Computed values

Compound  Space group  Functional  Remark  net magnetization [μB/atom]  observed
RbFeGaAs2  I-4m2  r2SCAN meta-GGA  -  0.00  -
orthorhombic gadolinium monosilicide  Pnma, No. 62  r2SCAN meta-GGA  the magnetic order is undecided  0.00  saturation moment per atom = 3.65 μB (single crystal, in a saturating field, 4.2 K, pulsed-field magnetization up to 40 T)
cubic LiRh₃B  Pm3̄m, No. 221  r2SCAN meta-GGA  -  0.00  -
rhombohedral TlHg₃SbTe₅  R3̄m, No. 166  r2SCAN+rVV10  -  0.00  -
tetragonal NaRh₂As₂  I4/mmm, No. 139  r2SCAN+rVV10  -  0.00  -
orthorhombic RbCu₂VS₄  Ama2, No. 40  DFT (PBE)  -  0.00  -
monoclinic LiZnSbO₄  C2/m, No. 12  r2SCAN meta-GGA  -  0.00  -
triclinic OH₂SeCl₂  P1, No. 1  r2SCAN+D4  -  0.00  -
CaC8O  Pmmm  r2SCAN+rVV10  the magnetic order is undecided  0.01  -
KFe₄Sb₁₂ skutterudite  -  r2SCAN meta-GGA  -  0.00  -
rock-salt HfB  Fm-3m  DFT (PBE)  -  0.00  -
rhombohedral titanium monoboride  R3̄m, No. 166  r2SCAN meta-GGA  -  0.00  -
BaOs2P2  I4/mmm  r2SCAN meta-GGA  -  0.00  -
monoclinic BaAgOS  C2/m, No. 12  HSE06 hybrid DFT  -  0.00  -
EuAu4Si2  Cmmm  r2SCAN meta-GGA  -  0.00  -
rhombohedral Ti₄Ta₂Ni₇  R3̄m, No. 166  r2SCAN meta-GGA  the magnetic order is undecided  0.00  -
trigonal BaInIO₆  P312, No. 149  DFT (PBE)  -  0.00  -
orthorhombic trititanium pentaoxide  Cmc2₁, No. 36  r2SCAN+U  -  0.00  -
rhombohedral Ba₂Si₅N₈  R3m, No. 160  r2SCAN meta-GGA  -  0.00  -
tetragonal Mn₆Ru₂Pt  I4/mmm, No. 139  r2SCAN meta-GGA  -  0.00  -
NiAs-type VTe  P63/mmc  DFT (PBE)  -  0.00  -
rhombohedral NaZn₄As₃  R3̄m, No. 166  DFT (PBE)  -  0.00  -
hexagonal CsNi₃In₅  P6/mmm, No. 191  r2SCAN meta-GGA  -  0.00  -
orthorhombic trichromium dicarbide  Pnma, No. 62  DFT (PBE)  -  0.00  -